According to HSE, trigonal Tl$_2$SnP$_2$S$_6$ (space group P$\bar{3}$) has a calculated least direct gap of 1.36 eV.

According to HSE, monoclinic PbTeO$_3$ (space group Cc) has a calculated least direct gap of 4.10 eV.

At the HSE level, triclinic ClOF$_3$ (space group P$\bar{1}$) shows a calculated least direct gap of 5.79 eV.

At the r²SCAN level, monoclinic CsNbMoO$_6$ (space group Cc) shows a calculated least direct gap of 3.24 eV.

At the r²SCAN level, hexagonal Na$_6$ZnO$_4$ (space group P6$_3$mc) shows a calculated least direct gap of 2.21 eV.

According to HSE, rhombohedral K$_2$Mg$_2$H$_3$F$_3$ (space group R$\bar{3}$m) has a calculated least direct gap of 5.70 eV.

According to HSE, RbY2AuTe4 (space group #63) has a calculated least direct gap of 1.55 eV.

According to HSE, monoclinic CsRbBr$_6$ (space group P2$_1$/m) has a calculated least direct gap of 3.37 eV.

According to HSE, orthorhombic Zn$_3$SeS$_2$ (space group Pmn2$_1$) has a calculated least direct gap of 2.64 eV, a density of 4.48 g/cm³ and an energy above competing phases of 8 meV/atom.

At the HSE level, tetragonal KTlCl$_2$ (space group I4/mmm) shows a calculated least direct gap of 4.34 eV.

At the HSE level, trigonal Pb$_3$Po$_2$Se (space group P$\bar{3}$m1) shows a calculated least direct gap of 0.65 eV.

According to HSE, kesterite-type Ag$_2$ZnGeSe$_4$ has a calculated least direct gap of 1.28 eV.

At the HSE level, cubic RbTaCl$_6$ (space group F$\bar{4}$3m) shows a calculated least direct gap of 3.86 eV.

At the HSE level, cubic Sm$_2$Bi$_2$Si$_3$O$_{12}$ (space group I2$_1$3) (remark: 4f levels left out) shows a calculated least direct gap of 5.76 eV.

According to HSE, PtSe2 (space group R-3m) has a calculated least direct gap of 1.65 eV.

According to r²SCAN, PbB4O7 (space group Pmn21) has a calculated least direct gap of 5.47 eV.

At the HSE level, tetragonal CsBrClF (space group P4mm) shows a calculated least direct gap of 3.71 eV.

According to HSE06+D3, tetragonal BaHI (space group P4/nmm) has a calculated least direct gap of 3.43 eV, a density of 5.39 g/cm³ and an energy above competing phases of -52 meV/atom. Experimentally, it has a density of 4.8 g/cm³ (PbClF type, 298 K).

According to HSE, rhombohedral PbThI$_6$ (space group R3) has a calculated least direct gap of 4.08 eV.

At the HSE level, trigonal Sr$_5$Ta$_4$O$_{15}$ (space group P$\bar{3}$c1) shows a calculated least direct gap of 4.95 eV. Experimentally, Sr5Ta4O15 (P-3m1) has a band gap of 4.75 eV (powder).

According to HSE, RbK2(SeO3)F (space group Cm) has a calculated least direct gap of 6.11 eV.

According to HSE, ZnO has a calculated least direct gap of 2.53 eV. In experiments on it, the band gap is 3.37 eV (wurtzite).

At the HSE level, monoclinic K$_2$NaVO$_4$ (space group P2$_1$/m) shows a calculated least direct gap of 5.66 eV.

According to HSE, tetragonal CaGa$_2$Te$_4$ (space group I422) has a calculated least direct gap of 1.17 eV and a calculated band gap with spin-orbit coupling of 0.67 eV.